Formula & Space group & System & Theory & Theoretical energy gap [eV] & experiment \\
\hline
Cl & Cmce & at 3 GPa & RS-DDH & 4.8 & - \\
ferrocene (C10H10Fe) & P21/c & - & HSE06+D3(BJ) & 4.9 & - \\
NiCu5 & R32 & - & r2SCAN+rVV10 & 0.0 & - \\
MgMoNbC & P-3m1 & on the lattice of NbMoInC & PBEsol+DMFT & 0.0 & - \\
SnSbSe & Pnna & on the lattice of SnAsSe & B1WC & 1.6 & - \\
fcc Ni & - & +1.5% uniaxial strain along [111] & TPSS & 0.0 & unstrained Ni (Fm-3m): band gap = 0 eV (a metal, no gap) \\
N-Nb2O5 & C2/m & -2% biaxial strain in the (001) plane & PBEsol & 1.8 & unstrained Nb2O5 (amorphous): band gap = 3.4 eV \\
In4ZnP4Se & R3m & - & PBEsol & 0.5 & - \\
VO2 & Fm-3m & - & optB86b-vdW & 0.0 & VO2 (monoclinic M1, P21/c): band gap = 0.6 eV \\
HfSrO3 & P63/mmc & - & HSE06 & 5.3 & HfSrO3 (cubic perovskite, Pm-3m): band gap = 6.1 eV \\
Cu3AsS4 & P-43m & +3% uniaxial strain along [001] & PBEsol+D3(BJ) & 0.0 & unstrained Cu3AsS4 (Pmn21): band gap = 1.36 eV \\
Al3GaSbPAs2 & Imm2 & Imm2 order with 50% unlike pairs & HSE06 & 1.2 & - \\
SnHgNa2SSe3 & Cm & - & LDA & 0.2 & - \\
D022-Ni3Ti & - & - & HSE06 & 0.0 & - \\
MoW4Ta5 & P4/mmm & +3% uniaxial strain along [110], other dimensions held & PBEsol & 0.0 & - \\
NiPt3Si8 & Pm-3m & +2.4% biaxial strain in the (110) plane & HSE03 & 0.0 & - \\